CuZnW2O8 in P1 by r²SCAN+U => largest atomic moment 0.70 μB, magnetisation 0.00 T, lead of parallel spins over the best other order -3 meV per magnetic atom
Suzuki-type Li$_{6}$CoCl$_{8}$ by r²SCAN => largest atomic moment 2.61 μB, magnetisation 0.00 T, lead of parallel spins over the best other order -2 meV per magnetic atom
triclinic Li$_{4}$Ni$_{3}$Ti$_{3}$Nb$_{2}$O$_{16}$ in #1 by r²SCAN+U => largest atomic moment 1.67 μB, magnetisation 0.00 T, lead of parallel spins over the best other order -2 meV per magnetic atom
ThFe4B in P6/mmm by r²SCAN => largest atomic moment 2.76 μB, magnetisation 0.00 T, size of the spin polarisation at Fermi level 0.00 %, lead of parallel spins over the best other order -37 meV per magnetic atom
triclinic CuV$_{2}$O$_{6}$ in #2 by r²SCAN+U (remark: the magnetic order is undecided) => largest atomic moment 0.65 μB, magnetisation 0.00 T, lead of parallel spins over the best other order 0.0 meV per magnetic atom; vs expt.: ordered moment 0.7 μB (triclinic, for Cu, 0 K, powder neutron diffraction with NMR extrapolation)
tetragonal FeSn$_{2}$ in #140 by r²SCAN => largest atomic moment 2.50 μB, magnetisation 0.00 T, size of the spin polarisation at Fermi level 0.00 %, lead of parallel spins over the best other order -63 meV per magnetic atom; vs expt.: ordered moment 1.6 μB (tetragonal, for Fe, neutron diffraction)
hexagonal EuNi$_{2}$Ga$_{3}$ in #191 by r²SCAN => largest atomic moment 6.71 μB, magnetisation 0.00 T, size of the spin polarisation at Fermi level 0.00 %, lead of parallel spins over the best other order -6 meV per magnetic atom
bilayer Ruddlesden-Popper Sr$_{3}$Mo$_{2}$O$_{7}$ by r²SCAN => largest atomic moment 0.82 μB, magnetisation 0.00 T, size of the spin polarisation at Fermi level 0.00 %, lead of parallel spins over the best other order -135 meV per magnetic atom
orthorhombic Mn$_{3}$Se$_{2}$S$_{4}$ in #61 by HSE => largest atomic moment 4.43 μB, magnetisation 0.00 T, lead of parallel spins over the best other order -63 meV per magnetic atom
bixbyite V$_{2}$O$_{3}$ by HSE => largest atomic moment 1.54 μB, magnetisation 0.00 T, lead of parallel spins over the best other order -12 meV per magnetic atom; vs expt.: ordered moment 0.4 μB (cubic bixbyite, for V, 4 K, neutron powder diffraction)
triclinic Mn$_{7}$(HPO$_{4}$)$_{4}$(PO$_{4}$)$_{2}$ in #2 by r²SCAN+U (remark: the magnetic order is undecided) => largest atomic moment 4.30 μB, magnetisation 0.13 T, lead of parallel spins over the best other order -5 meV per magnetic atom
monoclinic NaHf$_{2}$VF$_{11}$ in #12 by r²SCAN+U => largest atomic moment 2.28 μB, magnetisation 0.00 T, lead of parallel spins over the best other order -1 meV per magnetic atom